Computed values

Task: estimate the GGA-PBE result for ordered AlP0.5Sb0.5(11-20) (space group R3m, no. 160) (8.3 Å thick).
Answer: ionization potential 5.12 eV

When undoped SiO2 (quartz, P3121) is measured, the band gap is 9.0 eV (approximate).
Q: What does HSE06+D3(BJ) give for the point defect Al_Si (site 2 of 4) in SiO2 (space group C2, no. 5) (dopant: Al, 25%)?
A: The calculated widest gap near the Fermi level is 6.089 eV, the calculated gap between filled and empty levels is 0.186 eV, the net spin moment of the cell is 1 μB and the largest spin moment on one atom is 0.352 μB.

Measurements on TiO2 (phase not stated) find an electron affinity of 4.8 eV (single crystal, (110) face, derived from measured work function minus bulk Fermi level depth, UPS and conductivity).
Q: What does GGA-PBEsol give for a (110) slab of TiO2(B) (10.7 Å thick)?
A: The electron affinity is 4.56 eV.

In the lab, SnS (Pnma) shows an electron affinity of 3.65 eV (single crystal, 300 K, XPS and IPES).
Q: What does GGA-PBEsol give for SnS(010) (space group Pnma, no. 62) (4.0 Å thick)?
A: The electron affinity is 3.97 eV.

Task: estimate the PBE+D3(BJ) result for a sheet of As2Te3 (space group C2/m) (1 layer).
Answer: hole mass (harmonic mean over directions) 0.289 m_e

Q: What does vdW-DF-cx give for the point defect Ge_Al (site 5 of 7) in Al7P2As5 (space group R3m, no. 160) (dopant: Ge, 14.3%) (remark: doubtful)?
A: The net spin moment of the cell is 0.127 μB and the largest spin moment on one atom is 0.066 μB.

Task: estimate the optB88-vdW result for a free-standing 2D crystal of BiSbTe3 (space group P2/m, no. 10) (number of layers: 1) (remark: doubtful: it includes the strain energy of another functional's geometry).
Answer: formation energy -0.09 eV/atom

When bulk HfO2 (monoclinic, P21/c) is measured, the smallest direct gap is 5.61 eV (powder, 300 K, diffuse reflectance).
Q: What does r²SCAN give for rutile HfO2(001) (8.0 Å thick)?
A: The calculated smallest direct gap is 3.844 eV.

Task: estimate the HSE result for a free-standing 2D crystal of Ge2S2TeSe.
Answer: calculated band gap 0.00 eV

Task: estimate the LDA result for a sheet of GeSb2Se4 (space group R3m) (2 layers) (remark: doubtful).
Answer: work function 4.55 eV

Task: estimate the PET-OMat-S (machine-learned potential) result for ordered Hf0.5Ti0.5Si(100) (space group Pmn2_1, no. 31) (3.7 Å thick).
Answer: surface energy 1.89 J/m2

Q: What does GGA-PBEsol give for the neutral point defect V_Si (site 4 of 5) in SnSi5 (space group P3m1, no. 156) (periodic cell with 24 atoms)?
A: The calculated gap between filled and empty levels is 0.000 eV.